At the DFT (PBEsol) level, Na2LiMoF6 in Fm-3m shows a magnetic moment of 0.30 Bohr magnetons per atom.
According to DFT (PBEsol), Fe2In3Mn in #123 has a magnetic moment of 1.25 Bohr magnetons per atom.
According to r2SCAN meta-GGA, CuMnZn6 in #123 ((001) biaxial strain, ε = +1%) has a magnetic moment of 0.42 Bohr magnetons per atom.
According to r²SCAN-L, Mn2S6Ta in #12 has a magnetic moment of 0.58 Bohr magnetons per atom.
According to r2SCAN meta-GGA, AsMnOSc in #129 ((001) biaxial strain, ε = +1%) has a magnetic moment of 0.96 Bohr magnetons per atom.
At the HSE06 hybrid DFT level, Al2F4V in #139 shows a magnetic moment of 0.33 Bohr magnetons per atom.
At the DFT (PBEsol) level, AgNiZn2 in #123 (in the unit cell of RhNiZn2) shows a magnetic moment of 0.00 Bohr magnetons per atom.
At the r2SCAN meta-GGA level, Au2CoO2S2Sr2 in #139 shows a magnetic moment of 0.30 Bohr magnetons per atom.
At the rSCAN level, CoGeMn2 in #216 (remark: doubtful: the run may have ended in a false, metastable or unconverged electronic or spin state) shows a magnetic moment of 2.23 Bohr magnetons per atom. As measured, it has a saturation moment per atom of 0.7475 μB (polycrystal, 5 K, SQUID).
According to DFT (PBEsol), Mn7Pd in #225 ((001) biaxial strain, ε = -2%) (remark: doubtful: the cells may be in different spin or electronic states, so their differences needn't come from the stated change) has a magnetic moment of 0.24 Bohr magnetons per atom.
At the DFT-LDA level, Ge2Mn2Y in #139 shows a magnetic moment of 0.69 Bohr magnetons per atom.
According to TASK, D03 AlFe3 has a magnetic moment of 1.98 Bohr magnetons per atom. Measurements on AlFe3 (Fm-3m) find a saturation moment per atom of 1.3 μB.
At the rMS-RPBEl level, S2V in #166 shows a magnetic moment of 0.31 Bohr magnetons per atom.
At the rMS-RPBEl level, D03 Fe3Si (uniaxial strain ε = -2.4% along [110]) shows a magnetic moment of 1.29 Bohr magnetons per atom. Experimentally, unstrained Fe3Si (D0_3, Fm-3m) has a saturation moment per atom of 1.15 μB (polycrystal, 300 K, MPMS magnetometry).
At the HSE06 hybrid DFT level, gamma′-AlNi3 in #221 (under biaxial strain of +1.6% in the (001) plane, other dimensions fixed) shows a magnetic moment of 0.31 Bohr magnetons per atom. Experiment gives unstrained AlNi3 (L12, Pm-3m) a saturation moment per atom of 0.0575 μB.
At the vdW-DF-C09 level, Hf2ZrMoSe8 in C2/m (remark: not the ground state) shows a magnetic moment of 0.11 Bohr magnetons per atom.